- InGaP2 (P3m1), -1.6% biaxial strain in the (0001) plane: GW (G0W0@PBE) computed smallest direct gap 1.420 eV; vs experiment: unstrained Ga0.5In0.5P (alloy, F-43m): band gap 1.9 eV (298 K, direct, random alloy (disordered Ga/In))
- InAlO3 (R-3c): HSE06@PBE computed smallest direct gap 3.480 eV
- NaLaPI (P4/mmm), on the lattice of NaLaAsI: GW (G0W0@PBE) computed smallest direct gap 0.569 eV
- MgCd2ZnSe4 (I-4), +1.2% biaxial strain in the (001) plane: PBE computed smallest direct gap 1.039 eV
- wurtzite CdSe: HSE06 computed smallest direct gap 1.634 eV; vs experiment: band gap 1.7 eV (300 K)
- HfZrO4 (Cmmm), +1.5% biaxial strain in the (001) plane, other dimensions held: GW (G0W0@PBE) computed smallest direct gap 5.016 eV
- Si2AsP, two-dimensional (2D) nanosheet: PBE computed smallest direct gap 1.801 eV
- Sr2TiSnO6 (Fm-3m): HSE06 computed smallest direct gap 4.800 eV
- BN (F-43m), -2.4% biaxial strain in the (001) plane: GFN1-xTB (tight binding) computed smallest direct gap 9.921 eV; vs experiment: BN (hexagonal (layered), P63/mmc): smallest direct gap 6.42 eV (film, 300 K, photocurrent excitation spectroscopy)
- LaLuF6 (P2/m), +1.6% uniaxial strain along [010]: HSE06@PBE (remark: doubtful: the result may have an error that comes from the set-up or the analysis) computed smallest direct gap 11.05 eV
- Ti2SiGeO8 (Immm), +1.5% biaxial strain in the (001) plane, other dimensions held: HSE06 computed smallest direct gap 2.751 eV
- orthorhombic CsPbBr3 (Pnma), +1% uniaxial strain along [100]: PBE computed smallest direct gap 2.983 eV
- Ta3NbO10 (Pm), +0.5% uniaxial strain along [001]: HSE06@PBE computed smallest direct gap 4.337 eV
- SnGeO4, two-dimensional (2D) nanosheet, -0.8% uniaxial strain along a shortest lattice vector: HSE06 computed smallest direct gap 4.920 eV
- Ge5Si9 (C2), +1.6% biaxial strain in the (001) plane: r²SCAN computed smallest direct gap 0.977 eV
- AlGa5N6 (P3m1): HSE06 computed smallest direct gap 3.717 eV
- GeSb2Se2Te2, sheet, -2% uniaxial strain in its plane, at right angles to a shortest lattice vector: HSE06@PBE computed smallest direct gap 1.029 eV
- ReO3-type WO3, +0.5% biaxial strain in the (001) plane: GW (G0W0@PBE) computed smallest direct gap 2.178 eV; vs experiment: unstrained WO3 (P21/c): smallest direct gap 3.5 eV (direct optical gap, photoelectrochemical)
- SnWO5 (Pm): PW91 computed smallest direct gap 1.049 eV
- SrMgHfZrO6 (Pmm2), at 8 GPa: mBJ computed smallest direct gap 4.968 eV
- PAsO4 (Pnma): HSE06@PBE computed smallest direct gap 6.513 eV
- ZnSiN2 (R3m), +0.8% biaxial strain in the (0001) plane: PBE0@PBE computed smallest direct gap 2.636 eV
- ScB7N8 (Amm2): LDA computed smallest direct gap 1.742 eV
- CsKTe (F-43m): HSE06@PBE computed smallest direct gap 3.020 eV